crystal  space group  system  functional  remark  result  expt.
BrCsO3  No. 160  -  PET-OMAD-S (machine-learned potential)  without LO-TO splitting  highest phonon wavenumber at q = 0 (without LO–TO splitting) 773 cm^-1  -
Mn5SbO8  R-3m  -  PBE+U  -  atomic volume 12.6 Å^3/atom  -
O9Pb3Ti2Zr  No. 123  -  DFT (r2SCAN)  -  lattice parameter along the a axis 4.034 Å; lattice parameter c 11.98 Å; density 8.109 g/cm^3; average distance from each atom to its closest neighbor 2.136 Å  -
GeLi8O8Si  No. 38  -1.6% uniaxial strain along [010]  GLLB-SC  -  electron effective mass m* 0.72 m_0  -
high tridymite (O2Si)  -  +1.6% uniaxial strain along [0001]  Vashishta (force field)  -  atomic volume 17.3 Å^3/atom  unstrained O2Si (P63/mmc): volume = 15.23 Å³/atom (diffraction)
MoO6Re  No. 38  -  revTPSS  doubtful: it includes the strain energy of another functional's geometry  E_form -1.54 eV/atom  -
Ir3Pd  No. 221  -  DFT (LDA)  without LO-TO splitting  highest phonon wavenumber at q = 0 (without LO–TO splitting) 218 cm^-1  -
SSe3Sn6Te2  No. 12  -2.4% biaxial strain in the (001) plane  DFT-PBEsol  -  E_strain 9.094 meV atom⁻¹; avg. in-plane stress (+ = tension) -2.238 GPa  -
AlGaO3  No. 155  -3.6% biaxial strain in the (11-20) plane  DFT-PBEsol  -  lattice parameter c 25.58 Å; density 5.508 g/cm^3; average distance from each atom to its closest neighbor 1.849 Å; distance from gallium to the closest atom in its first coordination shell 1.860 Å; maximum first-shell bond length around gallium 2.085 Å; perpendicular strain ε_⊥ along the (11-20) normal 2.603 %  -
In3AlO6  R3  -1.6% biaxial strain in the (0001) plane  DFT-PBE  -  calculated minimum direct energy gap 1.773 eV  -
alpha-Sn  Fd-3m  -  GFN1-xTB (tight binding)  -  atomic volume 34.4 Å^3/atom  volume = 34.19 Å³/atom (diffraction)
ClKO3  No. 62  -  DFT-PBEsol  -  atomic volume 17.3 Å^3/atom  volume = 17.35 Å³/atom (296 K, diffraction)
TiW2  No. 65  -1.5% biaxial strain in the (001) plane  MACE-MPA-0 (machine-learned potential)  -  E_strain 8.974 meV atom⁻¹; avg. in-plane stress (+ = tension) -6.144 GPa  -
AlGa5N2P4  No. 8  -2% uniaxial strain along [010]  HSE06@PBE  -  calculated minimum direct energy gap 0.969 eV  -
tetragonal C2Sr  No. 139  +3% uniaxial strain along [110], other dimensions held  DFT-PBEsol  -  calculated minimum direct energy gap 2.261 eV  -
Al2Ga2InP5  No. 160  -  DFT-PBEsol  -  calculated minimum direct energy gap 1.155 eV  -
wurtzite BeTe  P63mc  -3.6% biaxial strain in the (0001) plane, other dimensions held  GW (G0W0 from LDA)  -  calculated minimum direct energy gap 3.964 eV  unstrained BeTe (F-43m): smallest direct gap = 4.1 eV (298 K)
AlN2Y  No. 156  -  PET-OMAD-S (machine-learned potential)  -  atomic volume 14.0 Å^3/atom  -
PbSiP2  R3m  -0.8% biaxial strain in the (0001) plane  PBE+D3(BJ)  -  E_strain 1.246 meV atom⁻¹; avg. in-plane stress (+ = tension) -0.895 GPa  -
GaInS3  No. 12  -  DFT-PBEsol  doubtful  direction-averaged hole mass m_h (harmonic mean) 0.971 m_0  -
Ba3Ti2SnO9  Cmm2  -1.2% uniaxial strain along [010]  RPBE  -  E_strain 1.449 meV atom⁻¹; uniaxial stress σ (positive in tension) -2.713 GPa  -
GaAl5N3As3  P3m1  -  DFT (r2SCAN)  -  atomic volume 16.1 Å^3/atom  -
S3Sc4Se3  -  sheet  MACE-MPA-0 (machine-learned potential)  -  E_form -1.75 eV/atom  -
Zr2GeSi3  C2  on the lattice of Ti2GeSi3  MS2  -  near-Fermi-level density of states (DOS, window half-width ≈ 0.2 eV) 0.289 states/eV per atom  -
BaEuSi4  No. 164  -  PET-OMat-S (machine-learned potential)  -  modulus of rigidity (Hill average) 30.39 GPa; aggregate Young's modulus Y (VRH) 76.93 GPa; C11 102.1 GPa; C12 55.63 GPa; C13 29.03 GPa; C33 75.75 GPa  -
Ag5Ni3O10Sb2  No. 2  -  PBE+U  -  maximum atom-resolved spin moment 1.780 μ_B  -
O6Pb2SnTi  No. 225  +2% uniaxial strain along [110]  PBE0  -  calculated band gap 4.79 eV  -
B3GaN2Sb2  No. 156  -  DFT-PBE  doubtful: it includes the strain energy of another functional's geometry  E_form 0.52 eV/atom  -
AlAs2B  No. 156  -  GW (G0W0 from PBE)  doubtful: the step to a band edge, which was taken from another method's bands, may not hold here  calculated minimum direct energy gap 1.010 eV  -
Pt4S3Se3Te2  No. 6  -  PBE+D3(BJ)  -  lattice parameter along the a axis 4.944 Å; lattice parameter b 3.764 Å; lattice parameter c 13.01 Å; density 9.384 g/cm^3; average distance from each atom to its closest neighbor 2.482 Å; β angle of the conventional unit cell 90.44 °  -
B4K2MnO9  No. 5  -  PBE+U  -  magnetic moment per atom 0.19 Bohr magnetons per atom  -
S  No. 152  -  DFT (LDA)  -  density 2.505 g/cm^3; average distance from each atom to its closest neighbor 2.081 Å; lattice parameter along the a axis 4.081 Å; lattice parameter c 4.421 Å; average S-site bond length (2 nearest neighbors) 2.081 Å  S (S8 molecular solid, Fddd): density = 2.07 g/cm³ (298 K)